Simulation summary

| formula | space group | case | theory | remark | result | experimental value |
|---|---|---|---|---|---|---|
| As2 Nb5 P4 Ta1 | #44 | +1% uniaxial strain along [001], other dimensions held | DFT (PBEsol) | - | mean distance to the nearest neighbour 2.538 Å; shortest distance from Ta to its first shell of neighbours 2.530 Å; longest distance from Ta to its first shell of neighbours 2.548 Å | - |
| S5 Se1 Sn3 | #156 | -0.75% biaxial strain in the (0001) plane | PBE+D3(BJ) | - | energy relative to the unstrained cell 1.212 meV/atom; mean in-plane stress, positive in tension -1.097 GPa | - |
| Ga2 Ni1 Ta1 | #139 | - | DFT (PBEsol) | doubtful | lattice constant c 8.029 Å | - |
| Cu1 W1 | #51 | on the lattice of WIr | DFT-LDA | - | density of states within about 0.2 eV of the Fermi level 0.666 states/eV per atom; mean Fermi velocity 4.369 10⁵ m/s | - |
| tantalum pentoxide | #65 | +4.5% shear strain between [010] and [100] | DFT (PBE) | doubtful | mean electron mass 0.49 electron masses | - |
| ordered Mg0.5Zn0.5O | #166 | -1.5% biaxial strain in the (0001) plane | SevenNet-0 (machine-learned potential) | - | volume 10 Å³ per atom | - |
| InAlGaAs3 | Cm | - | PET-MAD-S 1.6 (machine-learned potential) | - | elastic Debye temperature 303.0 K | - |
| ordered Hf0.6Zr0.4Se2 | #164 | +0.5% biaxial strain in the (0001) plane | PBE+D3(BJ) | - | volume 25 Å³ per atom | - |
| wurtzite aluminum nitride | #186 | +0.8% uniaxial strain along [0001] | DFT-LDA | - | lowest optical phonon at the zone centre (negative if imaginary) 236.9 cm⁻¹ | - |
| Ti2Te3S | - | sheet, -3% biaxial strain in its plane | r2SCAN meta-GGA | doubtful | work function 4.9 eV | - |
| GdYO3 | P3m1 | - | MACE-MPA-0 (machine-learned potential) | - | volume 14 Å³ per atom | - |
| manganese metagermanate ilmenite | - | -3.6% uniaxial strain along [0001], other dimensions held | HSE06 hybrid DFT | - | theoretical smallest direct gap 3.630 eV; largest spin moment on one atom 4.554 μB | MnGeO3 (R-3): ordered moment 4.6 μB (for Mn, at 4.2 K, by neutron diffraction, on a powder) |
| boron nitride | - | sheet | HSEsol | - | theoretical band gap 5.8 eV | - |
| α-PbO2-type tin dioxide | #60 | - | r2SCAN meta-GGA | - | elastic Debye temperature 527.8 K | SnO2 (rutile, P42/mnm): Debye temperature 554.8 K (298 K, from elastic constants, Hill average of measured single-crystal constants) |
| orthorhombic tin monosulfide | #62 | - | rev-vdW-DF2 | doubtful | theoretical smallest direct gap 1.122 eV | smallest direct gap 1.29 eV (orthorhombic layered Pmcn, 300 K, polarised photoluminescence) |
| Cd1 Se2 Sn1 | - | sheet | r2SCAN meta-GGA | - | theoretical band gap 1.8 eV | - |
| As2 B5 N3 | #44 | - | GFN1-xTB (tight binding) | - | elastic Debye temperature 1024 K | - |
| half-Heusler TiNiGe | - | - | DFT-LDA | - | elastic constant C44 97.40 GPa; Poisson's ratio (Hill average) 0.268; longitudinal speed of sound in a polycrystal 6.453 km/s; transverse speed of sound in a polycrystal 3.631 km/s; elastic Debye temperature 495.9 K | - |
| Ge3Si | P-6m2 | -1% uniaxial strain along [0001] | DFT-LDA | - | lowest optical phonon at the zone centre (negative if imaginary) 51.93 cm⁻¹ | - |
| CoNi3Si8 | Pmmm | +3.38% shear strain between [001] and [100] | revPBE | - | density of states within about 0.4 eV of the Fermi level 0.178 states/eV per atom | - |
| Au2Al2Se3Te | C2 | - | mBJ | doubtful | hole mass (harmonic mean over directions) 0.814 m_e | - |
| Co1 Ni3 | #139 | +1% uniaxial strain along [001] | DFT (PBEsol) | - | density of states within about 0.2 eV of the Fermi level 1.270 states/eV per atom; mean Fermi velocity 2.616 10⁵ m/s; spin polarisation near the Fermi level -74.19 %; largest spin moment on one atom 1.728 μB; energy relative to the unstrained cell 0.538 meV/atom; uniaxial stress, positive in tension 1.973 GPa | unstrained Co1 Ni3 (Fm-3m): ordered moment 1.9 μB (for Co, neutron diffraction) |
| ordered BaZr0.5Ti0.5O3 | #225 | +1% biaxial strain in the (001) plane | DFT (PBEsol) | - | volume 14 Å³ per atom | - |
| I2 O1 Sr2 | #65 | - | DFT (PBE) | doubtful: it includes the strain energy of another functional's geometry | energy of formation -2.0 eV per atom | - |
| Ba2 O6 Sn1 Ti1 | #123 | - | DFT (PBEsol) | - | theoretical band gap 1.9 eV | - |
| IGZO | #160 | -1.5% uniaxial strain along [1-100] | PET-OMat-S (machine-learned potential) | - | volume 12 Å³ per atom | - |
| C2 Ge2 Nb1 Si3 | #38 | - | DFT (PBEsol) | - | density of states within about 0.2 eV of the Fermi level 0.331 states/eV per atom | - |
| ordered In0.25Ga0.5Al0.25As | #115 | - | DFT (PBEsol) | - | theoretical band gap 0.4 eV | - |
| ordered Ge1.5Si1.5N4 | #146 | +0.75% biaxial strain in the (0001) plane | GLLB-SC | - | theoretical smallest direct gap 4.346 eV | - |
| Sn3Ge5 | P3m1 | +1% biaxial strain in the (0001) plane | PET-OMat-S (machine-learned potential) | - | energy relative to the unstrained cell 1.952 meV/atom; mean in-plane stress, positive in tension 1.076 GPa | - |
| Ga9 Gd2 Ru5 | #139 | - | PBE+U | - | volume 16 Å³ per atom | - |
| Ba2 O6 Pb1 Zr1 | #123 | on the lattice of Ba2TiPbO6 | DFT (PBEsol) | - | theoretical band gap 2.1 eV | - |